Simulation summary

A 2D sheet of ScAsSe2Te was studied in HSEsol (remark: doubtful), where its ionization potential equals 4.79 eV.
Within PBEsol, orthorhombic HfSn3O8 [Pmmm] (at 1.5 GPa) is found to have a lattice constant a of 3.539 Å, a lattice constant b of 5.059 Å, a lattice constant c of 7.232 Å, a density of 8.497 g/cm³, a mean distance to the nearest neighbour of 2.178 Å and a shortest distance from O to its first shell of neighbours of 2.177 Å.
In the lab, LiCuO (I4/mmm) shows a formation enthalpy of -391.9 kJ/mol (powder, 298 K, oxide melt drop solution calorimetry). orthorhombic LiCuO [Cmme] was studied in PBE, where its energy of formation equals -1.09 eV per atom.
Within LDA, orthorhombic AlB5N6 [Amm2] (at 1.5 GPa) (remark: doubtful) is found to have a hole mass (harmonic mean over directions) of 1.130 m_e.
Within MACE-MPA-0 (machine-learned potential), rhombohedral NbV2MoS6 [R3] (+1.5% biaxial strain in the (0001) plane) is found to have a volume of 17.2 Å³ per atom.
Within MACE-MPA-0 (machine-learned potential), hexagonal TiS [P-6m2] is found to have an energy relative to the R-3m structure of -64.58 meV/atom.
Within PBE, chalcopyrite BeSiN2 [I-42d] (+2.4% uniaxial strain along [001], other dimensions held) is found to have a lowest optical phonon at the zone centre (negative if imaginary) of 430.6 cm⁻¹, a mean electronic relative permittivity of 4.610, a long-wavelength refractive index (mean over directions) of 2.147 and a birefringence (extraordinary less ordinary index) of 0.021.
Within SevenNet-0 (machine-learned potential), Ga5AlAs6 [Cm] is found to have a shear modulus (Hill average) of 27.53 GPa and a Young's modulus (Hill average) of 71.60 GPa.
Within PBE, orthorhombic ZrCrP [Pnma] is found to have a largest spin moment on one atom of 1.730 μB.
In the lab, Cu2CdSnSe4 (I-42m) shows a band gap of 0.94 eV (stannite, direct). stannite Cu2CdSnSe4 [I-42m] was studied in LAK, where its calculated smallest direct gap equals 0.202 eV.
V3RuCo2Si3 [Imm2] (-2.4% biaxial strain in the (001) plane) was studied in PBEsol, where its density of states within about 0.2 eV of the Fermi level equals 0.474 states/eV per atom, its energy relative to the unstrained cell equals 14.14 meV/atom and its mean in-plane stress, positive in tension equals -6.786 GPa.
Sr3Nb2CrO9 [P-3m1] was studied in r²SCAN, where its net moment equals 0.13 μB per atom.
Al6PNAs4 [Pmm2] was studied in PET-OMat-S (machine-learned potential), where its shear modulus (Hill average) equals 41.30 GPa, its Young's modulus (Hill average) equals 105.1 GPa, its Poisson's ratio (Hill average) equals 0.272, its longitudinal speed of sound in a polycrystal equals 6.194 km/s, its transverse speed of sound in a polycrystal equals 3.466 km/s and its elastic Debye temperature equals 420.4 K.
Experiment gives Cu2S (P21/c) a hole mass of 1.82 m_e (2.2e+19 carriers per cm³, 300 K, undoped). cubic Cu2S [Pn-3m] was studied in PBEsol, where its hole mass (harmonic mean over directions) equals 0.457 m_e, its elastic constant C11 equals 77.74 GPa, its elastic constant C12 equals 75.20 GPa and its elastic constant C44 equals -0.40 GPa.
In the lab, InSb (F-43m) shows a shear modulus of 22.1 GPa (isotropic average of measured elastic constants), a Young's modulus of 61.9 GPa (zincblende, isotropic polycrystal average), a C11 of 69.2 GPa, a C12 of 36.5 GPa (cubic), a C44 of 30.2 GPa (cubic, single crystal, 298 K) and a Poisson's ratio of 0.27 (sphalerite). zinc-blende InSb was studied in PET-OMat-S (machine-learned potential), where its shear modulus (Hill average) equals 16.09 GPa, its Young's modulus (Hill average) equals 42.27 GPa, its elastic constant C11 equals 50.11 GPa, its elastic constant C12 equals 31.66 GPa, its elastic constant C44 equals 23.34 GPa and its Poisson's ratio (Hill average) equals 0.314.
Experimentally, Ba0.5Sr0.5TiO3 (alloy, Pm-3m) has an optical gap of 3.96 eV (film). orthorhombic ordered Ba0.5Sr0.5TiO3 [Amm2] was studied in PBEsol, where its calculated band gap equals 2.12 eV.